## hexagonal indium nitride, (0001)-plane biaxial strain: +1.5%, cell clamped out of plane
GFN1-xTB (tight binding) results
remark: without LO-TO splitting
highest optical phonon frequency at Γ: 418 1/cm
observed: InN (F-43m): highest zone-centre phonon 457 cm⁻¹ (film, Raman scattering)

## vanadium(III) oxychloride (Pmmn), +0.75% isotropic strain within the (001) plane
r2SCAN+D3(BJ) results
remark: without LO-TO splitting
highest optical phonon frequency at Γ: 569 1/cm

## Cu4InGa3O8 (P-3m1)
SevenNet-l3i5 (machine-learned potential) results
remark: without LO-TO splitting
highest optical phonon frequency at Γ: 701 1/cm

## hcp zirconium, (10-10)-plane biaxial strain: +3%, cell clamped out of plane
DFT-PBE results
remark: without LO-TO splitting
highest optical phonon frequency at Γ: 115 1/cm